Computed values

In experiments on Sr2SnO4 (Cmce), the optical gap is 4.6 eV (roughly, at an unstated temperature, by optical absorption).
Q: What does G0W0 with spin-orbit coupling give for Sr2SnO4 in P42/ncm?
A: The calculated energy band gap is 5.32 eV.

Task: estimate the HSE06 result for Ag15AuSn8Te16Se8 in #1.
Answer: calculated energy band gap 0.49 eV

Task: estimate the r2SCAN result for ordered Rb1.5Na0.5WO4 in #164.
Answer: calculated energy band gap 5.58 eV

Task: estimate the HSE06 result for MgMo2O4 in Fd-3m.
Answer: calculated energy band gap 2.62 eV

Task: estimate the HSE06 result for RuB26N27 in Cm.
Answer: calculated energy band gap 2.08 eV

Task: estimate the HSE06 result for La2GeS in #166.
Answer: calculated energy band gap 0.00 eV

Task: estimate the HSE06 result for KErW2O8 in C2/c (remark: 4f levels left out).
Answer: calculated energy band gap 5.06 eV

Task: estimate the HSEsol result for Ba2SrTeO6 in #148.
Answer: calculated energy band gap 5.55 eV

Q: What does r2SCAN+rVV10 give for LiGa3As2Te2 in #115?
A: The calculated energy band gap is 1.04 eV.

Q: What does r2SCAN0 give for AgMg31O32 in P4/mmm?
A: The calculated energy band gap is 2.91 eV.

Q: What does HSE06 give for ZnInAlO4 in #160?
A: The calculated energy band gap is 3.65 eV.

Task: estimate the DD-r2SCANH with spin-orbit coupling result for In3AsSe6 in #2.
Answer: calculated energy band gap 1.57 eV

Q: What does DD-r2SCANH with spin-orbit coupling give for Cu2GaAlS4 in I-4?
A: The calculated energy band gap is 2.84 eV.

Task: estimate the r2SCAN result for Ho2Nb3Si4 in #62 (remark: 4f levels left out).
Answer: calculated energy band gap 0.00 eV

Experiment gives LiTaO3 (R3c) a band gap of 4.7 eV.
Task: estimate the GW (G₀W₀@r2SCAN) result for ferroelectric LiTaO3 in #161 (start: r²SCAN).
Answer: calculated energy band gap 5.89 eV

Q: What does HSE06 give for Sc(SH)S in #36?
A: The calculated energy band gap is 2.17 eV.

Q: What does HSE06 give for La8Sc7InO24 in #2?
A: The calculated energy band gap is 5.94 eV.

Q: What does GW (G₀W₀@r2SCAN) give for LiGeTe2 in P-1 (start: r²SCAN)?
A: The calculated energy band gap is 1.29 eV.

Task: estimate the r2SCANh result for ordered AgZn2Ga0.125Al0.875O4 in #121.
Answer: calculated energy band gap 1.59 eV

In the lab, CsBaFe4As4 (phase not stated) shows a band gap of 0 eV (a metal, no gap).
Q: What does r2SCAN give for CsBaFe4As4 in #123?
A: The calculated energy band gap is 0.00 eV.

As measured, Sb2Te2Se (R-3m) has a band gap of 0.34 eV (296 K, optical transmission).
Task: estimate the HSE06+D3 result for tetradymite-type Sb2Te2Se in #166.
Answer: calculated energy band gap 0.30 eV

Task: estimate the HSE06 result for LiZnBO3 in #9.
Answer: calculated energy band gap 5.50 eV

Task: estimate the HSE06 result for Te4O9 in R-3.
Answer: calculated energy band gap 3.57 eV

Task: estimate the HSE06 result for ordered Mg0.5Cd0.5O in #166.
Answer: calculated energy band gap 2.98 eV